## GeI3Tl (R3m, No. 160)
r²SCAN results
cell volume per atom: 43.6 Å³/atom

## gold (Im-3m, No. 229)
GGA-PBE results
cell volume per atom: 18.0 Å³/atom
experiment: Au (Fm-3m): volume = 16.88 Å³/atom (293 K, diffraction)

## rock-salt magnesium monosulfide
HSE results
calculated E_g (direct): 4.926 eV

## ordered Zr0.2Ti0.8N (R-3m, No. 166), -0.8% biaxial strain in the (0001) plane
GFN1-xTB (tight binding) results
cell volume per atom: 9.2 Å³/atom

## AgW6 (Fmmm, No. 69), -0.8% biaxial strain in the (100) plane
GGA-PBEsol results
cell parameter a: 3.180 Å
lattice parameter b: 4.401 Å
c: 31.46 Å
density: 18.27 g/cc
mean NN distance: 2.709 Å
shortest center-to-vertex distance in the Ag coordination polyhedron: 2.715 Å

## TaWMoSi6 (Cm)
LDA results
DOS within ~0.2 eV of E_F: 0.244 states/eV per atom

## In3Pd5 (Pbam, No. 55), +1% biaxial strain in the (010) plane
revTPSS results
DOS within ~0.4 eV of E_F: 0.351 states/eV per atom

## MoN2Ti (P-6m2, No. 187)
MACE-MPA-0 (machine-learned potential) results
remark: without LO-TO splitting
highest Γ-point phonon frequency: 384 cm⁻¹

## ordered Cd0.25Zn0.75Te (P3m1, No. 156), -1.2% biaxial strain in the (0001) plane
bond-order (force field) results
cell volume per atom: 28.5 Å³/atom

## Mo3S8Ti (P-6m2, No. 187)
LDA results
DOS within ~0.4 eV of E_F: 0.152 states/eV per atom

## sodium lanthanum titanate (I-42m, No. 121)
GW (G₀W₀@PBE) results
calculated E_g (direct): 3.481 eV

## GaN4Sc2Y (P1, No. 1)
LDA results
conduction-band effective mass: 0.27 m_e

## CN3Ti4 (Pm-3m, No. 221), at 2.5 GPa
GFN1-xTB (tight binding) results
wavenumber of the lowest-lying optical phonon at the Brillouin zone centre (negative if imaginary): 212.9 cm⁻¹

## Ge4Ni2PdRu (Pm, No. 6), +2.25% biaxial strain in the (100) plane
MACE-MPA-0 (machine-learned potential) results
strain-induced change in total energy: 6.981 meV per atom
mean in-plane stress (negative in compression): 3.266 GPa

## cubic strontium manganese trioxide
GGA-PBEsol results
remark: not the ground state
density: 5.814 g/cc
mean NN distance: 2.052 Å
cell parameter a: 3.790 Å
shortest interatomic distance involving Mn: 1.895 Å
experiment: a = 3.804 Å (cubic perovskite, powder, diffraction)

## CuPt-ordered GaP0.5As0.5 (R3m, No. 160)
PBE+D2 results
calculated E_g (direct): 0.721 eV
experiment: GaP0.5As0.5 (alloy, F-43m): smallest direct gap = 2.04 eV (polycrystal, 1e+17 carriers per cm³, 300 K, electroreflectance)

## FeMnPt2 (Pmmm, No. 47), -1.6% uniaxial strain along [010]
GGA-PBE results
net spin moment: 0.00 μ_B/atom

## pentaniobium trisilicide (P63/mcm, No. 193)
PET-OMAD-S (machine-learned potential) results
cell volume per atom: 16.0 Å³/atom
experiment: Nb5Si3 (I4/mcm): volume = 16.03 Å³/atom (diffraction)

## AlHf4N3 (P63/mmc, No. 194)
PET-OMAD-S (machine-learned potential) results
remark: without LO-TO splitting
highest Γ-point phonon frequency: 558 cm⁻¹

## KHg2 (Imma)
GGA-PBE results
DOS within ~0.2 eV of E_F: 0.512 states/eV per atom

## GaSb (P4/mmm)
GGA-PBE results
cell volume per atom: 25.2 Å³/atom

## As3LaSb2 (P-6m2, No. 187)
r²SCAN results
cell volume per atom: 26.5 Å³/atom

## CdNiO4 (Imma, No. 74)
GGA-PBEsol results
E_f: -0.60 eV atom⁻¹

## CoFe7B4 (Cmm2)
GGA-PBEsol results
net spin moment: 1.02 μ_B/atom